compound  symmetry  system  functional  remark  result  observed
rhombohedral InAlO₃  R32  neutral vacancy on the In sublattice, supercell size: 40 atoms  DFT (PBEsol)  -  calculated widest band gap in the vicinity of the Fermi level 2.306 eV; calculated occupied-unoccupied gap 0.048 eV  -
(101) tetragonal Mg₄SiGe surface  P4/mmm  10.9 Å slab  DFT (LDA)  -  mean NN distance 2.683 Å; z_max − z_min of the slab's atomic positions 8.718 Å; separation of the closest pair of atoms 2.648 Å  -
(010) monoclinic MgSb₂ surface  P2₁/m  6.1 Å slab  PET-OMat-S (machine-learned potential)  -  surface energy γ 0.34 J m⁻²  -
NiAgIn4  I422  -  MACE-MPA-0 (machine-learned potential)  -  bulk modulus K 59 GPa  -
Sc2InGaSi4O14  C2  -  DFT (PBEsol)  -  formation energy per atom -2.82 eV/atom  -
orthorhombic tin monoxide (SnO)  Pmn2₁  sheet, 1 layer thick  PBE+D3(BJ)  doubtful  unit cell dimension b 3.853 Å  -
(010) monoclinic Ga₄AlAs₄Sb surface  Cm  6.1 Å slab  DFT (PBEsol)  -  mean NN distance 2.465 Å; z_max − z_min of the slab's atomic positions 4.843 Å; separation of the closest pair of atoms 2.429 Å  -
Hf2SnS6  C2/m  -  rSCAN  -  harmonic average of the effective mass of holes over crystal directions 0.927 m0  -
GaAlP2  R3m  (11-20) surface, 5.8 Å film  DFT (PBE)  -  mean NN distance 2.358 Å; z_max − z_min of the slab's atomic positions 4.304 Å; separation of the closest pair of atoms 2.339 Å  -
AgTePS  Cc  As substituting for S (next to 2 P), 25% As  DFT (PBEsol)  -  calculated occupied-unoccupied gap 0.000 eV  -
monoclinic Ga₁₂SbTe₈Se₃  Cm  near configuration  PBE+D3  -  calculated occupied-unoccupied gap 0.000 eV  -
Ti2SiGe  Pmmm  neutral Ge vacancy, 32-atom cell  DFT (PBEsol)  -  mean outward relaxation of the nearest neighbours around the defect -0.038 Å; maximum host-atom displacement 0.069 Å  -
(112̄0) rhombohedral BaPbS₂ surface  R3̄m  8.7 Å slab  DFT (PBEsol)  -  surface energy γ 0.45 J m⁻²  -
(112̄0) rhombohedral MgZnSe₂ surface  R3m  8.3 Å slab  SevenNet-0 (machine-learned potential)  -  surface energy γ 0.40 J m⁻²  -
elpasolite (dipotassium sodium hexafluoroaluminate)  -  (110) face, 11.5 Å slab  DFT (PBEsol)  -  electron affinity 1.88 eV  -
monoclinic Ge₂SiN₄  Pm  substitutional In on the Ge site (site 3 of 4), site fraction 1/12  DFT (LDA)  doubtful: the moment doesn't fit the electron count, so bands are partly filled on this k-mesh  total magnetic moment per cell 0.614 Bohr magnetons; largest atomic spin magnetic moment 0.146 Bohr magnetons  -
cubic AlB₃P₄  P4̄3m  -  DFT (PBEsol)  -  formation energy per atom -0.21 eV/atom  -
orthorhombic BaSrF₂Cl₂  Imma  substitutional I on the Cl site (9-fold site), site fraction 1/8  PBE+D3  doubtful: it includes the strain energy of another functional's geometry  ΔE_sub 1.41 eV  -
trigonal CoPdNi  P3m1  -  DFT (PBEsol)  without LO-TO splitting  highest phonon wavenumber at q = 0 (without LO–TO splitting) 280 cm-1  -
orthorhombic HfTaN₂  Amm2  neutral vacancy on the Hf sublattice (site 1 of 2), 36-atom cell, μ_i = μ_i(pure element)  DFT (r2SCAN)  doubtful: it includes the strain energy of another functional's geometry  defect formation energy 2.26 eV  -
ScCuSi  P31m  neutral Cu-on-Sc antisite, 27-atom cell, from the pure elements  DFT (LDA)  doubtful: it includes the strain energy of another functional's geometry  defect formation energy 2.94 eV  -
GeSi3  C2/m  (100) surface, 19.0 Å film, hydrogen-capped  DFT (PBEsol)  -  surface formation energy with respect to the bulk and H₂ molecules 0.240 J m⁻²  -
orthorhombic potassium niobate  -  neutral vacancy on the O sublattice (6-fold site), 30-atom cell, μ_i = μ_i(pure element)  DFT (PBE)  -  defect formation energy 5.10 eV  -
trigonal PtSTe  P3m1  -  PBE+D3(BJ)  -  lattice constant a 3.835 Å; length of lattice vector c 4.739 Å  -
tetragonal Mg₂SnSiN₄  I4̄  substitutional Sb on the Mg site (site 1 of 2), site fraction 1/8  DFT (PBEsol)  -  lattice constant a 4.790 Å; length of lattice vector c 8.755 Å; mean dopant-site bond length (CN = 4) 2.321 Å; relative change in mean atomic volume 2.875 %  -
zinc-blende MgSe  F-43m  -  r²SCAN+D3(BJ)  -  average volume per atom 25.9 A^3/atom  -
(100) alpha-cristobalite silica surface  P4₁2₁2  5.1 Å slab  hybrid DFT (HSE06)  -  calculated smallest valence-to-conduction band gap at the same k-point 7.465 eV  bulk SiO2 (P42/mnm): optical gap 8.75 eV (single crystal, 290 K, optical absorption threshold)
(100) tetragonal Tl₂CdGeTe₄ surface  I4̄2m  4.2 Å slab  DFT (PBEsol)  -  surface energy γ 0.25 J m⁻²  -
trigonal Mg₂STe  P3m1  -  DFT (LDA)  -  calculated smallest valence-to-conduction band gap at the same k-point 1.518 eV  -
hexagonal osmium (Os)  P6₃/mmc  neutral H interstitial defect, 36-atom cell, μ_i = μ_i(pure element)  DFT (PBE)  -  defect formation energy 0.85 eV  -
orthorhombic CoCuGaAs  Pmn2₁  -  DFT (PBE)  -  calculated band gap 0.00 eV  -
orthorhombic Hf₆ZrTiO₁₆  Amm2  -  DFT (PBEsol)  -  formation energy per atom -3.54 eV/atom  -